First-principles data

* C49 HfSi2 (space group Cmcm), (110) slab, thickness t = 10.7 Å: PW91 work function 3.0 eV; vs observed: HfSi2 (Cmcm): work function = 4.51 eV (298 K)
* hcp Co (space group P63/mmc): DFT-PBEsol (remark: doubtful) mean Fermi velocity 3.478 10⁵ m/s
* Fe3CoNi2 (space group C2/m), (010) surface, 5.4 Å film: DFT-r2SCAN net magnetic moment 2.1 μB/atom
* RhPd2, slab cut parallel to the (0001) plane, approx. thickness: 14 Å, orientation: {111} (parent cubic basis), substitution: Cu for outermost Pd: DFT-PBEsol (remark: doubtful: the smearing may have much effect on the result) net magnetic moment 0.0 μB/atom
* La2YScO6 (space group Pm): DFT-r2SCAN mean electron effective mass 0.69 m_e
* orthorhombic MgGeN2 (space group Pna21): DFT (LDA) volume 12 Å³/atom
* Sn2SiGe3 (space group Imm2), (100) slab, 8.3 Å layer with hydrogen surface passivation: DFT-PBE ionization energy 4.4 eV
* Fe2O3 (space group R-3c): DFT-PBE volume 9 Å³/atom; vs observed: volume = 10.09 Å³/atom (diffraction)
* Sn4S3Se5 (space group Pm), two-dimensional crystal, 1-layer-thick film: PBE+D3(BJ) hole mass (harmonic mean over directions) 0.343 m_e
* Pd4Si3Ge (space group Pm): DFT-PBEsol density 8.116 g/cm³, mean distance to the nearest neighbour 2.445 Å, lattice constant a 5.642 Å, lattice constant b 3.445 Å, lattice constant c 6.133 Å, β of the conventional cell 90.04 °
* HfZrTi2O8 (space group Pm): HSEsol (remark: doubtful: it includes the strain energy of another functional's geometry) energy of mixing from ZrTiO4 and HfTiO4 in the P21/m structure 0.179 meV/atom
* InCl (space group Cmcm): optB88-vdW theoretical widest gap near the Fermi level 1.329 eV, theoretical gap between filled and empty levels 1.329 eV
* NbMoS4 (space group Cm), two-dimensional crystal, 2 monolayers: optB88-vdW density of states within about 0.2 eV of the Fermi level 0.505 states/eV per atom
* Zn3STe2 (space group P3m1): DFT-r2SCAN lattice constant a 4.163 Å, lattice constant c 10.18 Å, density 5.254 g/cm³, mean distance to the nearest neighbour 2.487 Å, mean distance from Zn to its 4 nearest neighbours 2.552 Å
* Al2O3 (space group R3m), (11-20) slab, thickness t = 6.0 Å: DFT (LDA) (remark: doubtful: it includes the strain energy of another functional's geometry) surface energy 1.5 J/m2; vs observed: Al2O3 (phase not stated): mean surface energy = 0.905 J/m² (polycrystal)
* CaHgGeSb2 (space group P-6m2), Sc substituting for Ca, 1 in 6: DFT (LDA) (remark: doubtful: it includes the strain energy of another functional's geometry) substitution energy 0.1 eV
* Zn2SSe (space group R3m), (11-20) surface, 7.9 Å film: DFT (LDA) theoretical smallest direct gap 2.452 eV
* Ge2SnSi3N8 (space group Pm): DFT-PBE (remark: doubtful: it includes the strain energy of another functional's geometry) formation energy -0.4 eV/atom
* TiNbCu2 (space group P2/m), (100) slab, thickness t = 9.6 Å: DFT-PBEsol density of states within about 0.2 eV of the Fermi level 1.091 states/eV per atom
* Ge2SSe, neutral missing selenium atom in a sheet, 32-site supercell: DFT-PBE (remark: doubtful) electron affinity 3.7 eV
* β-tin-type InSb, (100) slab, thickness t = 5.8 Å: DFT (LDA) density of states within about 0.2 eV of the Fermi level 0.388 states/eV per atom
* Mg2CdZnO4 (space group Pmm2), neutral O vacancy (site 2 of 4), 32-atom cell, from the pure elements: DFT-r2SCAN formation energy 5.5 eV
* SnSiGe2 (space group R3m), (11-20) surface, 8.2 Å film, hydrogen-capped: PBE+D3(BJ) (remark: doubtful: it includes the strain energy of another functional's geometry) surface energy relative to the bulk and H2 molecules 0.386 J/m²
* Ge7Si (space group Amm2), neutral missing germanium atom (site 2 of 5), 32-site supercell: DFT-PBEsol mean outward shift of the defect site's first shell of neighbours -0.394 Å, largest shift of a host atom 0.477 Å